Simulation summary

Sr-Pd-Ga-Sn compound Sr3Pd3GaSn2 (space group Amm2); DFT-r2SCAN; V/N: 23.8 A^3/atom
cesium sodium zinc sulfide CsNaZnS2 (space group C2/c); PET-OMAD-S (machine-learned potential); V/N: 25.7 A^3/atom
silver aluminum gallium sulfide Ag2AlGaS4 (space group I-4); DFT-r2SCAN; V/N: 21.3 A^3/atom
zirconium platinum silicide Zr2PtSi2 (space group P4/mbm); DFT-r2SCAN; V/N: 16.8 A^3/atom
CdMg5O6 (space group Cm); DFT-r2SCAN; V/N: 12.5 A^3/atom
Mn-Fe-Pt-Ni compound MnFe4PtNi2 (space group Cm); DFT-PBEsol; V/N: 11.9 A^3/atom
cadmium pyrovanadate (Cd2V2O7) (space group C2/m); PET-OMAD-S (machine-learned potential); V/N: 14.0 A^3/atom; vs observed: Cd2V2O7 (P-1): volume 12.79 Å³/atom (296 K, diffraction)
titanium tin oxide Ti2SnO6 (space group P-31m); DFT-HSE06; V/N: 10.7 A^3/atom